At the PBEsol level, Fe5Sn2Si (Cmmm, #65) (-1.5% [010] uniaxial strain) (remark: not the ground state) shows a magnetic moment of 0.2 μB per atom.
According to PBEsol, Sr2ZnH6 (P-3m1, #164) has a density of 4.126 g/cm^3, a mean nearest-neighbour (NN) spacing of 1.986 Å, a unit cell dimension a of 5.217 Å, a unit-cell edge length c of 4.212 Å and a mean bond length between the Zn site and its 6 nearest neighbours of 1.829 Å.
At the r2SCAN level, filled skutterudite LaRu4Sb12 (+1.5% [001] uniaxial strain) shows a volume per atom of 24 Å³/atom.
At the r2SCAN level, LuInSn2 (P4/nmm, #129) shows a density of states within about 0.2 eV of the Fermi energy of 0.394 states/eV per atom.
At the optB88-vdW level, CSe2 (carbon diselenide) (Pa-3, #205) shows a volume per atom of 30 Å³/atom.
According to rMS-RPBEl, Li4Zn3 (P6/mmm, #191) (remark: doubtful: it includes the strain energy of another functional's geometry) has a heat of formation of -0.1 eV per atom.
According to r2SCAN+D4, C2H6Zn (P21/c) has an effective mass of electrons of 1.06 m₀.
According to r2SCAN, GeSi6C (Amm2) has a volume per atom of 18 Å³/atom.
When NbAs2 (C2/m) is measured, a = 9.356, b = 3.382, c = 7.797 Å (powder XRD, on the paper's own axes). When unstrained NbAs2 (monoclinic, C2/m) is measured, the density is 7.41 g/cm³. According to r2SCAN, NbAs2 (C2/m) (-1% biaxial strain in the (100) plane) has a unit cell dimension a of 9.379 Å, a lattice constant b of 3.381 Å, a unit-cell edge length c of 7.758 Å, a density of 7.495 g/cm^3, a mean nearest-neighbour (NN) spacing of 2.604 Å and a minimum first-shell distance around As of 2.447 Å.
According to HSE06, Ni2Cu3 (Immm, #71) ((100)-plane biaxial strain: +2%) has a density of states within about 0.2 eV of the Fermi energy of 0.313 states/eV per atom, a spin polarization near E_F of -20.31 % and a max. atomic spin moment m_s of 0.917 μ_B.
According to PBEsol, Pb2Cu2Cr2TeS5 (Pm) has a heat of formation of -0.4 eV per atom.
According to BEEF-vdW, Y3Pt2Hg3 (P-62m, #189) has a heat of formation of -0.7 eV per atom.
According to SevenNet-l3i5+D3(BJ) (machine-learned potential), C16H22Br6F2Sb2Sn (P-1) has a K_0 of 11 GPa.
At the r2SCAN level, ZnHgV2O7 (C2, #5) (C2 ordering, 100% unlike pairs) shows a unit cell dimension a of 7.074 Å, a lattice constant b of 8.585 Å, a unit-cell edge length c of 4.947 Å, a density of 5.460 g/cm^3 and a mean nearest-neighbour (NN) spacing of 1.784 Å.
According to r2SCAN, ordered In0.8Al0.2P0.2Sb0.8 (R3m, #160) has a volume per atom of 32 Å³/atom.
According to rSCAN, 2H-NbS2 (P63/mmc) (+1.5% uniaxial strain along [1-100]) has a density of states within about 0.2 eV of the Fermi energy of 0.905 states/eV per atom.
At the r2SCAN level, Ag2Ir5 (I4/mmm, #139) shows a heat of formation of 0.1 eV per atom.
According to HSE06, C3H9Br2IS (C2/c, #15) (under an applied pressure of 2 GPa) has a theoretical band gap of 3.5 eV.
At the HSE06 level, Ga2AlN3 (C2221, #20) shows a volume per atom of 11 Å³/atom.
At the HSE06 level, Cs2CuIrCl6 (Fm-3m, #225) shows a density of 4.831 g/cm^3, a mean nearest-neighbour (NN) spacing of 2.643 Å, a unit cell dimension a of 10.03 Å and a mean bond length between the Cu site and its 6 nearest neighbours of 2.630 Å.
According to r2SCAN+rVV10, Mn16PbGe (C2/m, #12) (remark: doubtful: it includes the strain energy of another functional's geometry) has a heat of formation of 0.5 eV per atom.
At the PET-OMat-S+D3(BJ) (machine-learned potential) level, Mg2SnBeSe4 (C2/m, #12) shows an isotropic shear modulus μ (Hill approximation) of 28.88 GPa, an aggregate Young's modulus Y (VRH) of 75.36 GPa, a Poisson's ratio (Hill) of 0.305, an aggregate compressional wave velocity V_P of 4.515 km/s, a transverse wave speed c_T in a polycrystalline solid of 2.393 km/s and a Debye temperature Θ_D from the average sound velocity of 292.1 K.
According to LDA, La4BiSbSe2 (P2/m, #10) has a density of states within about 0.2 eV of the Fermi energy of 0.413 states/eV per atom.
According to HSE03, Ag3AsSe4 (P-43m, #215) has a theoretical band gap of 0.0 eV.
At the PBEsol level, CsAlSe2O8 (P-3m1, #164) (under an applied pressure of 8 GPa) shows a theoretical direct gap E_g,dir of 3.183 eV.
According to HSE06, LiBa2CuAs2 (P-6m2) (remark: doubtful: it includes the strain energy of another functional's geometry) has a heat of formation of -1.0 eV per atom.
According to vdW-DF-cx, TiAl2 (I41/amd, #141) (under an applied pressure of 10 GPa) has a density of states within about 0.4 eV of the Fermi energy of 0.424 states/eV per atom.
According to r2SCAN, BaSrGeAs2 (P21, #4) ((001)-plane biaxial strain: +0.75%) has an effective mass of electrons of 0.53 m₀.
At the optB88-vdW level, AuGe4 (Ccce) shows a density of states within about 0.2 eV of the Fermi energy of 0.401 states/eV per atom.
At the PET-OMat-S (machine-learned potential) level, FeIr3Ga4 (Im-3m) shows an aggregate compressional wave velocity V_P of 4.806 km/s, a transverse wave speed c_T in a polycrystalline solid of 2.454 km/s and a Debye temperature Θ_D from the average sound velocity of 341.5 K.
At the r2SCAN level, In3B2As5 (Imm2, #44) ((100)-plane biaxial strain: +3%) shows a volume per atom of 23 Å³/atom.
At the EV93 level, Cs2GeCl3Br (I4mm) (on the lattice of Cs2SnCl3Br) shows an effective mass of electrons of 0.39 m₀.